Simulation summary

Q: What does PET-OMAD-S+D3(BJ) (machine-learned potential) give for CsMgAgS2 (space group Cmme) (-3% biaxial strain in the (010) plane)?
A: The average volume per atom is 24 Å^3/atom.

Task: estimate the DFT (LDA) result for Ba2SrPbSe4 (space group P2/m).
Answer: average volume per atom 31 Å^3/atom

Task: estimate the PET-OMat-S (machine-learned potential) result for LaTaGe (space group P4/nmm).
Answer: average volume per atom 24 Å^3/atom

Task: estimate the PET-OMAD-S (machine-learned potential) result for ordered CdSe0.5Te0.5 (space group I-42d).
Answer: average volume per atom 31 Å^3/atom

Task: estimate the DFT (LDA) result for Y2Ir2In (space group Immm) (-1.5% (100) biaxial strain).
Answer: average volume per atom 20 Å^3/atom

Q: What does DFT-PBEsol give for zinc-blende BeSe (space group F-43m) (+0.8% (110) biaxial strain)?
A: The average volume per atom is 17 Å^3/atom.

Task: estimate the DFT-HSE06 result for MgY2ZrN4 (space group I-42m).
Answer: average volume per atom 16 Å^3/atom

Task: estimate the DFT-r2SCAN result for ordered SrSe0.5Te0.5 (space group R-3m).
Answer: average volume per atom 34 Å^3/atom

Q: What does PET-OMAD-S+D3(BJ) (machine-learned potential) give for 2H-GaAs (+1.5% (11-20) biaxial strain)?
A: The average volume per atom is 22 Å^3/atom.
In experiments on unstrained GaAs (F-43m), the volume is 22.59 Å³/atom (diffraction).

Q: What does SG4 give for Zn3SiAl (space group P63mc)?
A: The average volume per atom is 15 Å^3/atom.

Task: estimate the DFT-HSE06 result for Ag4OSe (space group P4mm).
Answer: average volume per atom 24 Å^3/atom

Q: What does DFT (LDA) give for MgS2 (space group Pnnm)?
A: The average volume per atom is 19 Å^3/atom.

Q: What does DFT-r2SCAN give for Cd3Hg3S2Se4 (space group P-3m1)?
A: The average volume per atom is 22 Å^3/atom.

Task: estimate the DFT-PBEsol result for Mo4AlPt3 (space group Amm2).
Answer: average volume per atom 15 Å^3/atom

Task: estimate the DFT-PBEsol result for ordered Al0.5Ga0.5Te (space group P4/mmm).
Answer: average volume per atom 24 Å^3/atom

Q: What does PET-OMAD-S (machine-learned potential) give for Li3BiS4 (space group I-42m)?
A: The average volume per atom is 22 Å^3/atom.